DFT results

With DFT (PBEsol), we obtain for intermetallic TaPd<sub>4</sub> [I4/m, #87] an elastic constant C33 of 294.0 GPa, an elastic constant C44 of 113.2 GPa, a Poisson's ratio (Hill average) of 0.344, a longitudinal speed of sound in a polycrystal of 4.944 km/s, a transverse speed of sound in a polycrystal of 2.410 km/s and an elastic Debye temperature of 327.6 K. With r2SCAN meta-GGA, we obtain for intermetallic SrMgPdZn [R3m, #160] a resistivity times mean free path, ρλ (in the basal plane) of 10.87 10⁻¹⁶ Ω m² and a resistivity times mean free path, ρλ (along c) of 23.42 10⁻¹⁶ Ω m². Calculations on InGaB2N3Sb [Cm] with MACE-MPA-0 (machine-learned potential) (remark: without LO-TO splitting) yield a top optical phonon of 1002 cm-1. Calculations on ordered Cs<sub>0.2</sub>K<sub>0.2</sub>Rb<sub>0.6</sub>F [Cm, #8] with DFT (PBEsol) yield a static permittivity of 7.8. Calculations on ScAgSe<sub>2</sub> (scandium silver selenide) [R3m, #160] with PET-OMAD-S (machine-learned potential) yield an energy of formation of -1.09 eV/atom. Calculations on intermetallic MoPtNi<sub>2</sub> [Pmm2, #25] with MACE-MPA-0 (machine-learned potential) yield a bulk modulus of 235 GPa. With r2SCAN meta-GGA, we obtain for CdCo<sub>3</sub>O<sub>4</sub> (cadmium cobalt oxide) [R3m, #160] (remark: not the ground state) a net moment of 1.13 μB/atom. With EAM (force field), we obtain for intermetallic TiAl<sub>2</sub> [Cmmm, #65] (biaxially strained by -2% in the (100) plane) an energy relative to the unstrained cell of 8.060 meV/atom and a mean in-plane stress, positive in tension of -4.051 GPa. With rev-vdW-DF2, we obtain for Na<sub>5</sub>H<sub>3</sub>F<sub>2</sub> [C2/m, #12] a hole mass (harmonic mean over directions) of 1.206 m_e. With DFT (PBEsol), we obtain for Ga<sub>4</sub>SiO<sub>8</sub> [C2/m, #12] (biaxially strained by +3% in the (001) plane) a volume of 10.9 Å³/atom. Calculations on SrB2HfO6 [R-3c] with AM05 (remark: doubtful) yield a hole mass (harmonic mean over directions) of 2.270 m_e. Calculations on CaYB2O6 [R-3] (on the lattice of BaYB2O6) with DFT (PBEsol) (remark: without LO-TO splitting) yield a top optical phonon of 1153 cm-1. Calculations on ordered WS<sub>1.5</sub>Te<sub>0.5</sub> [P3m1, #156] (+2% strain along [11-20], no Poisson relaxation) with r²SCAN+rVV10 yield a calculated band gap of 0.29 eV. Calculations on MgNbPt2 [P4/mmm] with DFT (PBEsol) yield a volume of 15.6 Å³/atom. With DFT (PBEsol), we obtain for CaAg2GeS4 [I222] (remark: doubtful: the gap is so narrow that the bands may be crossed or inverted) a calculated band gap of 0.08 eV. Calculations on tetragonal STO (applied [110]–[001] shear of +3.6%) with N12 (remark: without LO-TO splitting) yield a top optical phonon of 825 cm-1. As measured, unstrained SrTiO3 (cubic perovskite, Pm-3m) has a highest zone-centre phonon of 546 cm⁻¹ (earlier experimental reports).